DFT results

* HfSeTe (#156), two-dimensional crystal, 3-layer: PW91 (remark: doubtful) work function φ 4.91 eV
* HfTe5 (Cmcm), sheet, 2 layers: HSE (remark: doubtful: the step to a band edge, which was taken from another method's bands, may not hold here) work function φ 4.37 eV
* protactinium dicarbide (PaC2), film, in (001) orientation,, thickness of about 9 Å, with substitution of the outermost C by Si: GGA-PBEsol work function φ 5.04 eV
* TiNiSi2, film, in (100) orientation,, film thickness ~8 Å, plane indexed on the ordered lattice, Nb replacing the outermost Ti atoms: LDA work function φ 4.47 eV
* ordered Zr0.5Ti0.5Si (#11), (010) surface, film thickness 5.5 Å: GGA-PBE work function φ 4.01 eV
* bcc elemental iron (#229), (111) surface, film thickness 7.2 Å: PBE+rVV10L work function φ 4.10 eV; vs measured: work function 4.3 eV (single crystal, (111) face)
* hexagonal close-packed elemental rhodium, (0001) surface, film thickness 4.3 Å: LDA work function φ 5.43 eV; vs measured: Rh (fcc, Fm-3m): work function 4.8 eV (photoelectric)
* indium metal (In) (#64), (001) surface, film thickness 12.6 Å: PBE+D3(BJ) work function φ 3.93 eV; vs measured: In (tetragonal, In type, I4/mmm): work function 4.08 eV
* CoCu (#12), (100) surface, film thickness 8.2 Å: GGA-PBE work function φ 4.85 eV
* Co2NiAl (I4/mmm), (100) surface, 3.5 Å film: GGA-PBEsol work function φ 4.59 eV
* MnNi2, film, in (110) orientation,, thickness of about 8 Å, with substitution of the outermost Ni by Fe: WC work function φ 4.19 eV
* Cd2SSe (R-3m), (11-20) surface, 5.9 Å film: GGA-PBEsol work function φ 5.08 eV
* PdAg2 (#71), (001) surface, film thickness 4.3 Å: GGA-PBE work function φ 4.46 eV
* CuSnO2 (P4mm), sheet, 3 layers: rev-vdW-DF2 (remark: doubtful) work function φ 5.44 eV
* niobium(IV) sulfide (NbS2), neutral sulfur vacancy in a sheet, cell size N_atoms = 36: r²SCAN work function φ 5.94 eV
* hexagonal graphite (carbon), two-dimensional crystal, 2-layer: GGA-PBEsol (remark: doubtful) work function φ 4.37 eV; vs measured: C (bilayer graphene on H-terminated SiC, P63/mmc): work function 4.92 eV (few layers, 2 layers, frequency-modulated Kelvin probe force microscopy)
* AlPb (#12), (100) surface, film thickness 5.3 Å: GGA-PBEsol work function φ 3.86 eV
* ordered TaAs1.5P0.5 (#8), (010) surface, film thickness 8.3 Å: r²SCAN work function φ 4.65 eV
* TiNb3Ru6Al2 (#164), (10-10) surface, film thickness 11.3 Å: GGA-PBEsol work function φ 4.04 eV
* tantalum(III) nitride (TaN), film, in (11-20) orientation,, approximately 9 Å thick: GGA-PBE work function φ 4.43 eV
* TaNbAsP (#44), (010) surface, film thickness 3.4 Å: GGA-PBEsol (remark: doubtful) work function φ 4.94 eV
* SrCu2As2 (I4/mmm), (100) surface, 6.2 Å film: GGA-PBEsol work function φ 3.87 eV
* TiNb2CN2 (#164), (10-10) surface, film thickness 10.7 Å: LDA work function φ 4.34 eV
* ordered W0.5Mo0.5Si2 (#65), (010) surface, film thickness 3.9 Å: GGA-PBEsol work function φ 4.48 eV
* IrPd2 (#65), (010) surface, film thickness 17.4 Å: GGA-PBEsol work function φ 5.47 eV
* Hf2CSi (Pmn21), (100) surface, 6.4 Å film: GGA-PBE work function φ 3.84 eV
* MoCo, film, in (101) orientation,, film thickness ~8 Å, {111}-oriented with respect to the parent cubic axes, Rh in place of the outermost Co: r2SCAN+SOC work function φ 5.16 eV
* Al2Ni (P-3m1), (11-20) surface, 5.6 Å film: GGA-PBEsol work function φ 4.40 eV
* GeSb2S2Te2 (#160), two-dimensional crystal, 2-layer: LDA (remark: doubtful) work function φ 6.23 eV
* PdAu (#129), (100) surface, film thickness 7.2 Å: r²SCAN work function φ 4.98 eV
* titanium monosilicide (TiSi) (#65), (010) surface, film thickness 10.5 Å: LDA work function φ 3.93 eV
* MoTi (#221), (110) surface, film thickness 4.4 Å: GGA-PBEsol work function φ 4.55 eV